Computed values

orthorhombic Cu5PdS4 (Pmmn) | r²SCAN | L* value: 55 | a* value: 16 | b*: 2 | C* (CIELAB color): 16
monoclinic CaMnInBr5 (C2/c) | r2SCAN+U+rVV10 shifted to the HSE06 gap | refractive index n (λ → ∞): 1.89 | optical dielectric constant: 3.59 | optical constant n at 589 nm: 1.95 | birefringence in the long-wavelength limit: 0.047 | birefringence at 589 nm: 0.053 | reciprocal dispersive power: 21
C14H14FNO2 (P-1) | r2SCAN+rVV10 | V/N: 8.7 Å³/atom
CaLaPd4Ge2 (P-6m2) | r²SCAN | optical reflectivity R at 450 nm: 34 % | optical reflectivity R at 550 nm: 36 % | optical reflectivity R at 633 nm: 50 % | optical reflectivity R at 650 nm: 54 %
tetragonal Li3US4 (I4/mmm) | r²SCAN | max. atomic-sphere spin moment m_s: 1.17 μ_B
orthorhombic Ti4NiSi4 (Pnma) | r²SCAN | average Bader volume per Ti atom: 10.3 Å^3 | average Bader volume per Ni atom: 12.6 Å^3 | average Bader volume per Si atom: 17.9 Å^3
rhombohedral CeEu3O6 (R-3) | r²SCAN | ΔE_f: -3.36 eV per atom
orthorhombic GaNb2F11 (Ibam) | r2SCAN + SOC | spin-orbit-induced spin splitting in the valence band: 0.00 meV | valence-band spin-splitting coefficient α: 0.00 eV Å | energy separation of the spin-split conduction bands: 0.00 meV | conduction-band spin-splitting coefficient α: 0.00 eV Å
2H-VTe2 (P63/mmc) | r2SCAN+rVV10 | V/N: 25.7 Å³/atom; vs expt.: VTe2 (C2/m): volume = 24.47 Å³/atom (diffraction)
Na2HgIn2Br6 (C2/m) | r2SCAN + SOC | r2SCAN+SOC band gap: 2.30 eV
orthorhombic CuAg6Au5 (Immm) | r²SCAN | minimum copper–gold bond distance d_min: 2.80 Å | minimum silver–gold bond distance d_min: 2.81 Å | first-neighbor distance r(Ag–Ag): 2.85 Å | first-neighbor distance r(Au–Au): 2.88 Å
monoclinic MoCoNi4 (C2/m) | r²SCAN | absolute value of eQV_zz/h at the cobalt nucleus: 22.9 MHz | maximum cobalt nuclear quadrupole resonance (NQR) frequency: 4.59 MHz
triclinic Y2W2O7(TeO3)2 (P-1) | r²SCAN | electron effective mass: 7.30 m₀
monoclinic Sr2CoScO5 (P21) | r2SCAN+U | number of 3d electrons per cobalt atom in filled states: 6.9 | mean energy of the filled cobalt 3d states measured from the valence band edge: -4.15 eV | number of 3d electrons per scandium atom in filled states: 1.2 | mean energy of the filled scandium 3d states measured from the valence band edge: -1.87 eV | number of 2p electrons per oxygen atom in filled states: 5.2 | mean energy of the filled oxygen 2p states measured from the valence band edge: -1.64 eV
tetragonal CrMnRu4Ga2 (P4/mmm) | r²SCAN | electric field gradient (EFG) V_zz at chromium nuclei: 1.31 ×10²¹ V/m² | Cr quadrupolar asymmetry parameter η_Q: 0.35 | absolute value of eQV_zz/h at the chromium nucleus: 4.77 MHz | maximum chromium nuclear quadrupole resonance (NQR) frequency: 2.43 MHz | electric field gradient (EFG) V_zz at manganese nuclei: -0.26 ×10²¹ V/m² | Mn quadrupolar asymmetry parameter η_Q: 0.53
monoclinic Na3Cr2P3S12 (P21/c) | r²SCAN | minimum phosphorus–sulfur bond distance d_min: 1.98 Å | minimum chromium–sulfur bond distance d_min: 2.38 Å | minimum sodium–sulfur bond distance d_min: 2.87 Å
tetragonal CrMnAs (P4/nmm) | r²SCAN | d(log moment)/d(log volume): 0.70 | bulk modulus of elasticity: 68.9 GPa
tetragonal RuPtAl2 (P4/mmm) | r²SCAN | V/N: 13.6 Å³/atom
FeVMoO7 (P-1) | r2SCAN+U | electric field gradient (EFG) V_zz at iron nuclei: 1.58 ×10²¹ V/m² | Fe quadrupolar asymmetry parameter η_Q: 0.83 | electric field gradient (EFG) V_zz at vanadium nuclei: -1.80 ×10²¹ V/m² | V quadrupolar asymmetry parameter η_Q: 0.93 | absolute value of eQV_zz/h at the vanadium nucleus: 2.26 MHz | maximum vanadium nuclear quadrupole resonance (NQR) frequency: 0.439 MHz
tetragonal HfCo7 (P4/mmm) | r²SCAN | ρλ figure of merit along the worst transport axis: 20.4 ×10⁻¹⁶ Ω m² | transport spin polarization P_t: 5 %
Y2Fe2RhIr2B4 (Fmmm) | r²SCAN | net magnetic moment μ: 0.00 μB per atom
hexagonal InTi3N2 (P63/mmc) | r²SCAN | ΔE_f: -1.45 eV per atom
tetragonal Y2MgRu5B2 (P4/mbm) | r²SCAN | L* value: 76 | a* value: 9 | b*: 11 | C* (CIELAB color): 15
monoclinic ZnCrF5 (P21/c) | r2SCAN+U | Curie point: 3.1 K | mean-field critical temperature: 4.0 K | Weiss constant θ: 4.0 K | spin wave (SW) bandwidth W_SW: 1.1 meV | spin stiffness D: 2.8 meV Å² | magnetic exchange stiffness (A_ex): 0.04 pJ/m
orthorhombic BaAuInSn2 (Imm2) | r²SCAN | interband contribution to ε_2 at 0.5 eV: 56 | interband contribution to ε_2 at 0.75 eV: 34 | interband contribution to ε_2 at 1 eV: 22 | interband contribution to ε_2 at 1.25 eV: 17 | interband contribution to ε_2 at 1.5 eV: 21 | interband contribution to ε_2 at 2 eV: 23
BaNiZnGa2 (P4/mmm) | r²SCAN | average Ba Bader charge: 1.02 e | average Ni Bader charge: -0.62 e | average Zn Bader charge: -0.08 e | average Ga Bader charge: -0.16 e
tetragonal WNi9Ge2 (P4/mmm) | r²SCAN | V/N: 11.3 Å³/atom
hexagonal La3Ni2Ga3 (P-62m) | r²SCAN | ρλ figure of merit along the worst transport axis: 30.8 ×10⁻¹⁶ Ω m²
tetragonal MgZr9In2 (P4/mmm) | r²SCAN | average Bader volume per Mg atom: 6.7 Å^3 | average Bader volume per Zr atom: 22.7 Å^3 | average Bader volume per In atom: 28.6 Å^3
tetragonal Nb8Ir (I4/mmm) | r²SCAN | interband contribution to ε_2 at 0.5 eV: 125 | interband contribution to ε_2 at 0.75 eV: 77 | interband contribution to ε_2 at 1 eV: 50 | interband contribution to ε_2 at 1.25 eV: 41 | interband contribution to ε_2 at 1.5 eV: 36 | interband contribution to ε_2 at 2 eV: 28
tetragonal ordered Sr0.0625Ca0.9375 (P4/mmm) | r²SCAN | electric field gradient (EFG) V_zz at strontium nuclei: 0.23 ×10²¹ V/m² | Sr quadrupolar asymmetry parameter η_Q: 0.00 | absolute value of eQV_zz/h at the strontium nucleus: 1.70 MHz | maximum strontium nuclear quadrupole resonance (NQR) frequency: 0.284 MHz
ScIrZn2 (I4/mmm) | r²SCAN | average Bader volume per Sc atom: 9.8 Å^3 | average Bader volume per Ir atom: 22.9 Å^3 | average Bader volume per Zn atom: 13.9 Å^3